First-principles data

compound & space group & system & functional & remark & result & measured \\
\hline
LiAgGa2Se4 & I-4 & - & DFT (PBEsol) & - & elastic tensor component C13 40.82 GPa; elastic tensor component C33 60.39 GPa; elastic tensor component C44 24.81 GPa; Poisson's ratio (Voigt–Reuss–Hill average) 0.332; polycrystalline longitudinal sound velocity 3.783 km s⁻¹; vt (polycrystal) 1.896 km s⁻¹ & - \\
MgSnP₂O₈ & C2/m & +0.5% biaxial strain in the (010) plane & hybrid DFT (HSE06) & - & computed minimum vertical band gap 4.983 eV & - \\
Co₈P₈Te₅Se₃ & P1 & -2% biaxial strain in the (001) plane & hybrid DFT (HSE06) & - & V/N 15.4 Å^3/atom & - \\
Ruddlesden-Popper Ba2SnO4 & I4/mmm & +1% uniaxial strain along [110] & DFT (LDA) & - & conduction-band effective mass 0.38 mₑ & - \\
CCl₃F₃Si & C2/m & at 6 GPa & BEEF-vdW & - & computed energy band gap 6.17 eV & - \\
WPO5 & C2/c & - & DFT (PBEsol) & - & formation energy per atom -2.15 eV atom⁻¹ & - \\
Pt₅Sn₂ & P4/mmm & - & DFT (r2SCAN) & - & mean density of states in a window of roughly ±0.2 eV centred on EF 0.195 states/eV per atom & - \\
C₈H₈Br₄ & P2₁/c & at 1 GPa & rVV10 & - & V/N 12.3 Å^3/atom & C8H8Br4 (P21/c) at ambient pressure: volume 13.40 Å³/atom (173 K, diffraction) \\
PtNi₃Al₄ & Im-3m & - & OFR2 & - & formation energy per atom -0.71 eV atom⁻¹ & - \\
Pb3Cd2S5 & R3m & - & r2SCAN+rVV10 & - & hole effective mass mh* harmonically averaged over directions 0.872 mₑ & - \\
MgLaCo₂Sb₂ & P-3m1 & - & hybrid DFT (HSE06) & - & mean density of states in a window of roughly ±0.2 eV centred on EF 0.415 states/eV per atom & - \\
TaRuCo₂ & I4/mmm & -1.6% biaxial strain in the (001) plane & DFT (LDA) & - & mean density of states in a window of roughly ±0.2 eV centred on EF 0.857 states/eV per atom; ⟨vF⟩ 2.998 10⁵ m/s & - \\
Cs2K4I5Br & Amm2 & +3.6% shear strain between [001] and [010] & DFT (r2SCAN) & - & hole effective mass mh* harmonically averaged over directions 1.263 mₑ; energy difference ΔE with respect to the unstrained lattice 0.538 meV/atom; shear stress τ 0.102 GPa & - \\
Li₄CdN₂ & C2/m & +1.2% biaxial strain in the (0001) plane & DFT (PBEsol) & doubtful & conduction-band effective mass 0.62 mₑ & - \\
C5H11NO5 & Cc & - & r2SCAN+D3(BJ) & - & V/N 8.0 Å^3/atom & volume 8.36 Å³/atom (122 K, diffraction) \\
Cd₂HfTiO₆ & R3 & +1.5% uniaxial strain along [0001] & DFT (PBEsol) & - & conduction-band effective mass 0.72 mₑ & - \\
YCo₂B₂ & I4/mmm & on the lattice of YCo2P2 & DFT (PBEsol) & - & average nearest-neighbor distance 2.241 Å; average of the 5 shortest interatomic distances from the B site 2.257 Å & - \\
Fe₂Pd₈Co & C2/m & - & DFT (r2SCAN) & - & net spin moment 1.02 μB per atom & - \\
Nb8Rh & Fmmm & - & DFT (r2SCAN) & - & mean density of states in a window of roughly ±0.2 eV centred on EF 0.882 states/eV per atom; polycrystalline shear modulus in the Voigt-Reuss-Hill approximation 52.78 GPa; E_Hill 144.9 GPa; Poisson's ratio (Voigt–Reuss–Hill average) 0.372; polycrystalline longitudinal sound velocity 5.385 km s⁻¹; vt (polycrystal) 2.427 km s⁻¹ & - \\
MoTi3NiSi7 & Pmm2 & - & DFT (PBEsol) & - & V/N 14.8 Å^3/atom & - \\
RuAl2 & Fddd & - & hybrid DFT (HSE06) & - & computed minimum vertical band gap 1.736 eV & - \\
ZnTiH₆ & R-3m & - & DFT (r2SCAN) & - & formation energy per atom 0.30 eV atom⁻¹ & - \\
PuAl & P4/mmm & - & DFT (r2SCAN) & - & net spin moment 2.87 μB per atom & - \\
Ti₂Nb₃Cu₅ & P4/mmm & - & r2SCAN+rVV10 & - & formation energy per atom 0.03 eV atom⁻¹ & - \\